HSE06 run on tetragonal Li₂SrAs₂ in P4/mmm finished: calculated band gap = 0.00 eV
r2SCAN+rVV10 run on triclinic PdSiBr₈ in P1̄ finished: magnetic moment per atom = 0.00 μB/atom
r2SCANh run on orthorhombic MgZnS₂ in Pna2₁ finished: calculated band gap = 4.11 eV
r2SCANh run on cubic Tl₂AgCuF₆ in Fm3̄m finished: magnetic moment per atom = 0.00 μB/atom
r2SCAN run on monoclinic CrVMoO₆ in C2/m finished: calculated density = 5.31 g/cm³, formation energy ΔE_cp relative to the most competing phases = 14 meV per atom, energy of cohesion = 5.80 eV atom⁻¹
r2SCAN run on cubic CoNiAl₂ in Fm3̄m finished: calculated density = 6.09 g/cm³, formation energy ΔE_cp relative to the most competing phases = -8 meV per atom, energy of cohesion = 4.75 eV atom⁻¹, electronic density of states at the Fermi level N(E_F) = 0.21 per eV per atom
r2SCAN+U run on tetragonal MoO₃ in P4/nmm finished: calculated density = 4.21 g/cm³, formation energy ΔE_cp relative to the most competing phases = 27 meV per atom; vs measured: MoO3 (rhombic, Pnma): density 4.7 g/cm³
r2SCAN run on rhombohedral Li₇RuO₆ in R3 finished: calculated density = 3.29 g/cm³, formation energy ΔE_cp relative to the most competing phases = 24 meV per atom, energy of cohesion = 4.31 eV atom⁻¹
r2SCAN run on trigonal Ba₃Y₂Th₃O₁₂ in P3̄m1 finished: calculated density = 7.50 g/cm³, formation energy ΔE_cp relative to the most competing phases = 65 meV per atom, energy of cohesion = 6.95 eV atom⁻¹
PBE run on ReGa2Ge in P42nm finished: atomic volume = 18.7 A^3/atom
r2SCAN+rVV10 run on triclinic Zr₃N₃I₂Cl₂ in P1 finished: formation enthalpy = -1.79 eV atom⁻¹
r2SCAN+rVV10 run on tetragonal CsMn₂SbO in I4mm finished: site magnetic moment (max.) = 3.64 Bohr magnetons, volume magnetization μ_0M = 0.00 T, modulus of the electron spin polarization P(E_F) = 0.0 %, lowest energy among non-FM spin configurations, referenced to FM = -362 meV per magnetic atom
r2SCAN run on half-Heusler MnIrSb in F4̄3m finished: formation enthalpy = -0.39 eV atom⁻¹
r2SCAN+U run on layered perovskite Sr₂VO₄ finished: calculated density = 5.16 g/cm³, formation energy ΔE_cp relative to the most competing phases = -20 meV per atom
r2SCAN run on monoclinic Fe₂VO₄ in P2/m finished: atomic volume = 10.2 A^3/atom
PBE run on monoclinic Re₂O₅ in C2/c finished: bulk modulus B = 166 GPa
r2SCAN run on tetragonal YU₄N₅ in P4/nmm, no spin finished: atomic volume = 14.2 A^3/atom
r2SCAN run on orthorhombic BaPd₃Si₂ in Imma finished: magnetic moment per atom = 0.00 μB/atom
r2SCAN run on cubic LiTiFeH₆ in F4̄3m finished: atomic volume = 6.4 A^3/atom
r2SCAN run on cubic Fe₃Rh₅ in Im3̄m finished: calculated density = 10.32 g/cm³, formation energy ΔE_cp relative to the most competing phases = 105 meV per atom, energy of cohesion = 5.22 eV atom⁻¹, electronic density of states at the Fermi level N(E_F) = 0.91 per eV per atom
r2SCAN+rVV10 run on triclinic Sb₂(HPO₃)₃ in P1̄ finished: magnetic moment per atom = 0.00 μB/atom
r2SCAN run on Pt4Cu3Si in Im-3m finished: calculated density = 15.48 g/cm³, formation energy ΔE_cp relative to the most competing phases = 95 meV per atom, energy of cohesion = 5.19 eV atom⁻¹, electronic density of states at the Fermi level N(E_F) = 0.50 per eV per atom
r2SCAN0 run on rhombohedral CsIO₃ in R3m finished: magnetic moment per atom = 0.00 μB/atom
r2SCAN+U run on BaCoO2 in P21/c finished: atomic volume = 16.7 A^3/atom; vs measured: BaCoO2 (P3121): volume 16.62 Å³/atom (diffraction)
r2SCAN run on monoclinic ReOCl₃ in P2/m finished: magnetic moment per atom = 0.00 μB/atom
r2SCAN+rVV10 run on trigonal Rh₂GeTe₂ in P3̄m1 finished: calculated band gap = 0.00 eV
r2SCAN+rVV10 run on monoclinic Cs₂CoCrS₄ in C2/m finished: formation enthalpy = -1.05 eV atom⁻¹
r2SCAN run on rhombohedral RbHg₃ in R3̄m finished: formation enthalpy = -0.23 eV atom⁻¹
r2SCAN run on cubic Cs₂TlYI₆ in Fm3̄m finished: calculated density = 4.26 g/cm³, formation energy ΔE_cp relative to the most competing phases = 30 meV per atom, energy of cohesion = 3.04 eV atom⁻¹
r2SCAN run on La2PdH2O2 in Cmce finished: magnetic moment per atom = 0.00 μB/atom
r2SCAN run on orthorhombic NaBeH₃ in P2₁2₁2₁ finished: formation enthalpy = -0.26 eV atom⁻¹
r2SCAN run on rhombohedral Pa₃ZrS₄ in R3̄m (remark: the magnetic order is undecided) finished: magnetic moment per atom = 0.05 μB/atom